Calculated properties

| crystal | space group | case | lab value | functional | result |
|---|---|---|---|---|---|
| NiZnN2Cl2 | Amm2, no. 38 | at 6 GPa | - | DFT (LDA) | calculated energy band gap 0.00 eV |
| BeZn4S5 | I-4m2 | - | - | PET-OMAD-S (machine-learned potential) | elastic constant C44 51.68 GPa; Hill-averaged Poisson ratio 0.292; speed of sound (longitudinal, polycrystalline) 5.742 km/s; speed of sound (shear waves, polycrystal) 3.112 km/s; Debye temperature from elastic wave velocities 393.5 K |
| ordered K0.5Na0.5I | R-3m, no. 166 | +3% biaxial strain in the (0001) plane | - | GW (G0W0 from PBE) | calculated E_g (direct) 5.733 eV |
| MoW2S9 | Cmmm, no. 65 | - | - | DFT-PBE | V/N 28.0 Å³/atom |
| Janus SnSSe | - | - | - | PBE+D3(BJ) | Hill-averaged shear modulus G_H 21.17 GPa; aggregate Young's modulus Y (VRH) 52.79 GPa; elastic constant C11 113.1 GPa; elastic constant C12 30.57 GPa; elastic constant C13 15.37 GPa |
| LuGa2AlSe6 | R3, no. 146 | - | - | HSE06@PBE | calculated energy band gap 0.94 eV |
| CdPbP2 | R3m | - | - | DFT-PBEsol | V/N 26.5 Å³/atom |
| ordered Ta0.25Nb0.75C | Pmm2, no. 25 | +3.6% biaxial strain in the (100) plane, other dimensions held | - | DFT-PBEsol | ⟨d_NN⟩ 2.254 angstrom; min. Nb–1NN distance 2.221 angstrom; longest Nb–X distance (X = first-shell neighbor) 2.412 angstrom |
| Hf2TaNbC4 | C2/m, no. 12 | -1.5% biaxial strain in the (001) plane | - | DFT-PBEsol | V/N 11.3 Å³/atom |
| In6P3As2Sb | P-4m2, no. 115 | -1.2% uniaxial strain along [110] | - | GFN1-xTB (tight binding) | V/N 28.1 Å³/atom |
| CdHgSTe | Pmm2, no. 25 | -1% biaxial strain in the (001) plane | - | DFT-r2SCAN | V/N 30.2 Å³/atom |
| zinc blende CdS | F-43m, no. 216 | - | volume 24.81 Å³/atom (diffraction) | PBE+D3(BJ) | V/N 25.3 Å³/atom |
| Pb2TiSnO6 | Pmm2, no. 25 | - | - | MS2 | harmonic mean of the directional hole effective masses 0.554 m₀ |
| rock salt ScS | - | +3% biaxial strain in the (111) plane | unstrained ScS (Fm-3m): band gap 0 eV (metallic, no gap) | DFT-PBEsol | calculated energy band gap 0.00 eV |
| InGa2AlO6 | Cm | - | - | HSE06@PBE | calculated E_g (direct) 3.810 eV |
| ordered Ga0.75Al0.25As | Pmm2, no. 25 | - | - | GFN1-xTB (tight binding) | V/N 23.4 Å³/atom |